{"compound": "Au8S", "space_group": "Immm, No. 71", "system": "Imm2 before geometry optimization", "method": "GGA-PBEsol", "calculated VBM–CBM gap [eV]": 0.00}
{"compound": "MgCdO2", "space_group": "P4/mmm, No. 123", "method": "r²SCAN+rVV10", "remark": "doubtful", "electronic DOS in a window of about ±0.2 eV centered on the Fermi energy [states/eV per atom]": 0.018}
{"compound": "Pb2SeTe", "space_group": "R-3m", "method": "PET-OMat-S (machine-learned potential)", "average volume per atom [A^3/atom]": 32.6}
{"compound": "MoSi2-type Hf2Cu", "space_group": "I4/mmm", "method": "GGA-PBE", "formation energy per atom [eV atom⁻¹]": -0.16}
{"compound": "Ga3Te4", "space_group": "Fd-3m, No. 227", "method": "GGA-PBE", "electronic DOS in a window of about ±0.4 eV centered on the Fermi energy [states/eV per atom]": 0.325}
{"compound": "Cu2AlGaO4", "space_group": "P-3m1", "method": "SevenNet-0+D3(BJ) (machine-learned potential)", "average volume per atom [A^3/atom]": 10.5}
{"compound": "Ca2BiNbO6", "space_group": "Amm2, No. 38", "method": "r²SCAN", "formation energy per atom [eV atom⁻¹]": -2.57}
{"compound": "alpha-gallium nitride", "system": "under biaxial strain of -0.5% in the (0001) plane", "method": "GGA-PBE", "strain energy E_s [meV/atom]": 0.718, "mean in-plane normal stress in the tension-positive convention [GPa]": -1.981}
{"compound": "LuGa3", "space_group": "Pm-3m", "system": "+4.5% uniaxial strain along [111], other dimensions held", "method": "GGA-PBE", "lowest optical phonon frequency at Γ (imaginary shown as negative) [cm^-1]": 77.81}
{"compound": "B2 cobalt aluminide", "space_group": "Pm-3m, No. 221", "method": "GGA-PBEsol", "ν_VRH": 0.249, "aggregate compressional wave velocity V_P [km s⁻¹]": 7.481, "transverse elastic wave velocity in the polycrystal [km s⁻¹]": 4.325, "Debye temperature Θ_D from the average sound velocity [K]": 636.4, "lab value": "Debye temperature 630 K (calorimetric, adiabatic low-temperature calorimetry)"}
{"compound": "Cd3B2Pb3C2", "space_group": "P-6m2", "method": "r²SCAN", "electronic DOS in a window of about ±0.2 eV centered on the Fermi energy [states/eV per atom]": 0.401}
{"compound": "SnPb3Te4", "space_group": "Pm-3m, No. 221", "method": "GGA-PBEsol", "average volume per atom [A^3/atom]": 32.6}
{"compound": "HfNbSi2O8", "space_group": "P2, No. 3", "method": "LAK", "remark": "doubtful: it includes the strain energy of another functional's geometry", "formation energy per atom [eV atom⁻¹]": -2.86}
{"compound": "fluorite calcium fluoride", "system": "under biaxial strain of -1% in the (111) plane", "method": "HSE06@PBE", "calculated VBM–CBM gap [eV]": 9.89, "lab value": "unstrained CaF2 (Fm-3m): band gap 12.0 eV"}
{"compound": "rock-salt CsCl", "space_group": "Fm-3m", "system": "on the lattice of CsBr", "method": "GGA-PBEsol", "average nearest-neighbor distance ⟨d_NN⟩ [angstrom]": 3.601, "mean distance between the chlorine site and the 6 closest atoms [angstrom]": 3.601}
{"compound": "rutile germanium dioxide", "space_group": "P42/mnm, No. 136", "system": "(110) in-plane biaxial strain of +2.25%, no out-of-plane cell relaxation", "method": "GGA-PBE", "calculated VBM–CBM gap [eV]": 0.65, "lab value": "unstrained GeO2 (rutile, P42/mnm): band gap 4.68 eV (10 K, optical absorption)"}
{"compound": "Sr2TiSnO6", "space_group": "I4/m, No. 87", "method": "GGA-PBEsol", "average volume per atom [A^3/atom]": 12.5}
{"compound": "Hg2SSe", "space_group": "P3m1", "method": "GGA-PBE", "average volume per atom [A^3/atom]": 28.9}
{"compound": "MoSe2", "system": "sheet, +1.2% uniaxial strain in its plane, at right angles to a shortest lattice vector", "method": "GFN1-xTB (tight binding)", "remark": "without LO-TO splitting", "top zone-centre optical mode [cm^-1]": 300}
{"compound": "YLuAl2O6", "space_group": "P-3m1, No. 164", "method": "GGA-PBE", "formation energy per atom [eV atom⁻¹]": -3.30}
{"compound": "strontium aluminum niobate (Sr2AlNbO6)", "space_group": "P4/mmm, No. 123", "method": "LDA", "remark": "doubtful: it includes the strain energy of another functional's geometry", "formation energy per atom [eV atom⁻¹]": -3.36}
{"compound": "Zn2STe", "space_group": "P3m1, No. 156", "method": "PET-OMat-S (machine-learned potential)", "average volume per atom [A^3/atom]": 24.8}
{"compound": "In2GaAs3", "space_group": "I-4m2, No. 119", "method": "PBEsol+D3", "average volume per atom [A^3/atom]": 26.4}
{"compound": "In2GeSnO7", "space_group": "Cm, No. 8", "method": "GGA-PBE", "ρ [g/cc]": 5.640, "average nearest-neighbor distance ⟨d_NN⟩ [angstrom]": 1.907, "lattice constant a [angstrom]": 6.698, "lattice constant b [angstrom]": 9.082, "c [angstrom]": 5.259, "angle β between the conventional lattice vectors a and c [degrees]": 101.2}
{"compound": "δ′-niobium nitride", "space_group": "P63/mmc, No. 194", "method": "WC", "electronic DOS in a window of about ±0.2 eV centered on the Fermi energy [states/eV per atom]": 0.316}
{"compound": "ZrSi3O8", "space_group": "R3m, No. 160", "system": "with the lattice vectors of TiSi3O8", "method": "GGA-PBEsol", "average nearest-neighbor distance ⟨d_NN⟩ [angstrom]": 1.609, "mean distance between the zirconium site and the 4 closest atoms [angstrom]": 1.877}
{"compound": "Mg2SnSiN4", "space_group": "I-4, No. 82", "system": "under biaxial strain of +1.5% in the (100) plane", "method": "MACE-MPA-0+D3(BJ) (machine-learned potential)", "average volume per atom [A^3/atom]": 12.4}
{"compound": "zirconium silicate (ZrSiO4)", "space_group": "P2, No. 3", "method": "GGA-PBEsol", "mean distance between the zirconium site and the 4 closest atoms [angstrom]": 1.976}
{"compound": "2H-silicon carbide", "system": "wurtzite-type initial configuration", "method": "GGA-PBE", "lowest optical phonon frequency at Γ (imaginary shown as negative) [cm^-1]": 257.1, "one-third of the trace of the high-frequency dielectric tensor": 7.078, "orientationally averaged refractive index in the long-wavelength limit": 2.660, "Δn (n_e − n_o)": 0.069, "lab value": "electronic permittivity 6.84 (2H, along c), refractive index 2.6686 (2H, at 500 nm); SiC (phase not stated): size of the birefringence 0.043 (single crystal, at 589 nm)"}
{"compound": "SnHfS2Se2", "system": "sheet", "method": "HSE", "remark": "doubtful: the step to a band edge, which was taken from another method's bands, may not hold here", "ionization potential [eV]": 6.48}
{"compound": "full-Heusler NiRh2Sn", "method": "GGA-PBE", "net magnetization [μB per atom]": 0.25, "lab value": "saturation moment per atom 0.15 μB (L2_1 Heusler, 4.2 K, in 66 kOe field)"}
{"compound": "CoPdGe2", "space_group": "Pmn21, No. 31", "system": "uniaxially strained by +3% along [100], zero transverse strain", "method": "GGA-PBEsol", "electronic DOS in a window of about ±0.2 eV centered on the Fermi energy [states/eV per atom]": 0.371, "strain energy E_s [meV/atom]": 6.642, "applied uniaxial stress (σ > 0 for tension) [GPa]": 4.945}